First-principles data

r2SCAN+rVV10 predicts that NiMn2Se3 (P63/mcm) has an E_form of -0.67 eV/atom.

r2SCAN predicts that trigonal VRu₃H₃ (P3m1) has a density of 10.00 g/cc, an energy relative to the most stable decomposition products of 56 meV atom⁻¹, an atomization energy per atom of 4.43 eV/atom and a N(E_F) of 0.49 per eV per atom.

PBE predicts that tetragonal anhydrous lithium hydroxide (P4/nmm) has a density of 1.36 g/cc, an energy relative to the most stable decomposition products of -72 meV atom⁻¹ and an atomization energy per atom of 3.89 eV/atom. When it is measured, the density is 1.45 g/cm³ (tetragonal) and the cohesive energy is 1111.1 kJ/mol (standard enthalpy of atomisation at 298 K).

the Hubbard-I limit (on PBEsol, with multiplets scaled to measurement) predicts that Eu2O2Te (I4/mmm) has a CT energy (filled bands → 4f) of 2.4 eV and a Ln valence from DFT+Hubbard-I of 3.

r2SCAN gives L12 FePd3 (Pm-3m) a density of 10.83 g/cc, an energy relative to the most stable decomposition products of 1 meV atom⁻¹, an atomization energy per atom of 4.40 eV/atom and a N(E_F) of 0.46 per eV per atom.

r2SCAN+U predicts that tetragonal Cs₂MnF₅ (P4/mmm) has a density of 3.97 g/cc and an energy relative to the most stable decomposition products of -29 meV atom⁻¹.

r2SCAN+rVV10 gives trigonal Ag₂HfCl₆ (P3̄1c) a bulk modulus K of 37 GPa.

r2SCAN+rVV10 predicts that orthorhombic iron diantimonide (Pnnm) (nonmagnetic calculation) has a theoretical energy gap of 0.10 eV. Experimentally, FeSb2 (orthorhombic marcasite-type, Pnnm) has a band gap of 0.03 eV (single crystal, 10 K, infrared reflectivity).

r2SCAN+rVV10 fit to orders predicts that rhombohedral CoCrO₃ (R3c) (transition: Curie) has a Curie-Weiss temperature from energy mapping of 171 K, a magnon bandwidth W from a fit to the energies of magnetic configurations of 50 meV and a spin-wave stiffness constant from a fit to the energies of magnetic configurations of 65 meV Å².

PBE predicts that Ca3Be2F10 (P-1) has a net spin moment of 0.00 μB per atom.

r2SCAN predicts that tetragonal Ra₂GdBiO₆ (P4/mmm) has a mass loss as O₂ in the first decomposition step of 1.7 %.

r2SCAN predicts that orthorhombic CaGdTi₂O₆ (Pmn2₁) has an E_form of -3.49 eV/atom.

r2SCAN predicts that rhombohedral Y₄Ag₄O₉ (R3m) has a theoretical energy gap of 0.51 eV.

r2SCAN predicts that double perovskite Ca2MnReO6 (P21/c) has a largest atom-resolved magnetic moment of 3.86 Bohr magnetons, a magnetisation μ_0M of 0.00 T and a lowest energy among non-FM spin configurations, referenced to FM of -23 meV per magnetic atom. In experiments on it, the ordered moment is 4.35 μB (monoclinic double perovskite, for Mn, 2 K, neutron powder diffraction).

r2SCAN predicts that MnNi6In (P-6m2) has a largest atom-resolved magnetic moment of 3.74 Bohr magnetons, a magnetisation μ_0M of 0.83 T, an absolute DOS spin polarization at E_F of 50 % and a lowest energy among non-FM spin configurations, referenced to FM of 28 meV per magnetic atom.

PBE predicts that layered perovskite Sr2RuO4 (I4/mmm) has a cell volume per atom of 13.8 Å3/atom. Measurements on it find a volume of 13.60 Å³/atom (diffraction).

HSE06 predicts that tetragonal lead bismuth oxyiodide (I4mm) has a net spin moment of 0.00 μB per atom.

r2SCAN gives hexagonal Na₂Rh₉Tl₂Pb₆ (P6/mmm) (nonmagnetic calculation) a cell volume per atom of 20.0 Å3/atom.

r2SCAN+U predicts that tetragonal Sr₂CuTiO₅ (P4mm) has a net spin moment of 0.00 μB per atom.

r2SCAN gives triclinic Li₃Ga(BO₃)₂ (P1̄) an E_form of -2.43 eV/atom.

r2SCAN+U predicts that monoclinic SrMnCl₄ (P2₁/c) has a density of 2.88 g/cc and an energy relative to the most stable decomposition products of 50 meV atom⁻¹.

r2SCAN gives cubic Fe₃Ni (Pm3̄m) a largest atom-resolved magnetic moment of 3.04 Bohr magnetons, a magnetisation μ_0M of 2.35 T, an absolute DOS spin polarization at E_F of 64 % and a lowest energy among non-FM spin configurations, referenced to FM of 87 meV per magnetic atom.

HSE06 predicts that tetragonal calcium titanium trioxide (I4/mcm) has a theoretical energy gap of 3.85 eV. In experiments on CaTiO3 (Pnma), the band gap is 3.62 eV.

r2SCAN+U predicts that orthorhombic KCr₂F₆ (I2₁2₁2₁) has a theoretical energy gap of 0.29 eV.

PBE0 gives Ba3Ni2O4(PO4)2 (C2/m) a net spin moment of 0.05 μB per atom.

HSE06 predicts that monoclinic (HClO)(BrClO) (P2₁) has a theoretical minimum direct band gap of 2.95 eV.

rev-vdW-DF2 predicts that trigonal LiBiTe₂ (P3̄m1) has an E_form of -0.52 eV/atom.

PBE predicts that tetragonal Lu₂TaIr₅Si₂ (P4/mbm) has a cell volume per atom of 16.4 Å3/atom.

r2SCAN+rVV10 predicts that Li4Eu3Sb4 (Immm) has a net spin moment of 1.88 μB per atom.

r2SCAN+rVV10 predicts that monoclinic RbTl₅S₃ (Cm) has a theoretical minimum direct band gap of 1.29 eV.

r2SCAN+rVV10 predicts that tetragonal KCuGaF₆ (P4̄2₁m) has a theoretical minimum direct band gap of 1.28 eV.

r2SCAN predicts that monoclinic CaFe₂S₄ (C2/c) has a density of 2.83 g/cc, an energy relative to the most stable decomposition products of 76 meV atom⁻¹ and an atomization energy per atom of 4.33 eV/atom.